| Formula | Symmetry | Case | Method | Remark | Result | experiment |
|---|---|---|---|---|---|---|
| tetragonal SrHfO3 | I4/mcm | at 3 GPa | PBEsol | doubtful | hole mass (harmonic mean over directions) 2.442 m_e | - |
| cubic Ta2MoRe | Fm-3m | - | rSCAN | - | density of states within about 0.2 eV of the Fermi level 0.470 states/eV per atom; mean Fermi velocity 7.134 10⁵ m/s | - |
| monoclinic C5H4N2S2 | P21/m | - | HSE06+D3(BJ) | - | calculated smallest direct gap 1.603 eV | - |
| monoclinic IrPt2Al4 | C2/m | - | PET-OMAD-S (machine-learned potential) | - | formation energy -0.67 eV/atom | - |
| MnN2O2 | P-3m1 | - | TASK | - | calculated band gap 1.98 eV | - |
| monoclinic Ba5BiPO2 | Cm | - | mBEEF | - | volume 33.0 Å³/atom | - |
| tetragonal NaF5 | I41/amd | - | r2SCAN | - | median energy of the optical transitions 1.642 eV | - |
| C28H18N6 | P-1 | at 1.5 GPa | rVV10 | - | longest distance from C to its first shell of neighbours 1.493 Å; change in volume -7.000 % | - |
| TaW6Nb | P4/mmm | - | HSE06 | - | density of states within about 0.2 eV of the Fermi level 0.300 states/eV per atom; shear modulus (Hill average) 128.8 GPa; Young's modulus (Hill average) 337.5 GPa; elastic constant C11 461.8 GPa; elastic constant C12 243.7 GPa; elastic constant C13 187.9 GPa | - |
| monoclinic HfO2 | - | biaxially strained by -1.5% in the (001) plane | LDA | doubtful | hole mass (harmonic mean over directions) 2.748 m_e | - |
| monoclinic ZrSnPt2Se8 | C2/m | - | rev-vdW-DF2 | doubtful: the gap is so narrow that the bands may be inverted | hole mass (harmonic mean over directions) 0.324 m_e | - |
| monoclinic Ba2Si3O8 | P21 | biaxially strained by +1.5% in the (001) plane | r2SCAN | - | static dielectric constant 9.0 | unstrained Ba2Si3O8 (P21/c): static permittivity = 8.2 (polycrystal, 98.6% dense, Hakki-Coleman resonator) |
| Ag2Zn2AlGaSe6 | P1 | -3% uniaxial strain along [010] | HSE06 | - | calculated smallest direct gap 1.379 eV; hole mass (harmonic mean over directions) 0.798 m_e; energy relative to the unstrained cell 4.371 meV/atom; uniaxial stress, positive in tension -1.855 GPa | - |
| CeVO4 | I41/a | - | SOGGA | - | largest spin moment on one atom 0.703 μB | - |
| rhombohedral Pt4Cu3 | R3 | uniaxially strained by -1.5% along [1-100], zero transverse strain | WC | - | density of states within about 0.2 eV of the Fermi level 0.808 states/eV per atom | - |
| cubic HfAlIr2 | Fm-3m | - | r2SCAN | - | density 15.64 g/cm³; mean distance to the nearest neighbour 2.730 Å; lattice constant a 6.304 Å; mean distance from the Al site to its 8 nearest neighbours 2.730 Å | - |